Within PBEsol, tetragonal sodium bisulfide (I4/m) ((001)-plane biaxial strain: +2.4%) is found to have a cell volume per atom of 17.3 Å3/atom. Within HSE06, ScZnAlO4 (R3m) (+2.4% uniaxial strain along [0001]) is found to have a calculated bandgap energy of 4.91 eV. wurtzite GaP (P63mc) (+1.2% biaxial strain in the (10-10) plane) was studied in HSE06, where its calculated smallest direct gap equals 2.177 eV. Experimentally, GaP (P63mc) has a band gap of 2.19 eV (nanostructure, film, 10 K, photoluminescence excitation). Within PET-OMat-S (machine-learned potential), tetragonal Pd5InSb (P4/mmm) is found to have a min. optical phonon freq. at Γ (imag. as negative) of 86.92 cm-1. tetragonal VFe3 (I4/mmm) was studied in MACE-MPA-0 (machine-learned potential), where its ΔE_f equals -0.03 eV/atom. AcScTeO6 (P312) (-2% uniaxial strain along [0001]) was studied in MACE-MPA-0+D3(BJ) (machine-learned potential) (remark: without LO-TO splitting), where its highest phonon wavenumber at q = 0 (without LO–TO splitting) equals 686 cm-1. LaRh2NiB (P4/mmm) (on the lattice of ScRh2NiB) was studied in PBEsol, where its net spin moment equals 0.00 μB/atom. tetragonal NaZn2GaO4 (I-42m) ((110)-plane biaxial strain: +2%) was studied in r2SCAN, where its static dielectric constant ε_0 equals 7.6. Within PBEsol, CsKSbF6 (P3m1) is found to have a cell volume per atom of 18.0 Å3/atom. Within MACE-MPA-0 (machine-learned potential), Heusler MnCo2Si ((110)-plane biaxial strain: +3%) is found to have a min. optical phonon freq. at Γ (imag. as negative) of 187.7 cm-1. Within r²SCAN+D3(BJ), Ca4BiTeSBr (I-4m2) (remark: doubtful) is found to have a m_h* (harmonic average over directions) of 0.712 m0. tetragonal Na2RaSnSe4 (I-42m) was studied in r2SCAN, where its static dielectric constant ε_0 equals 10.1.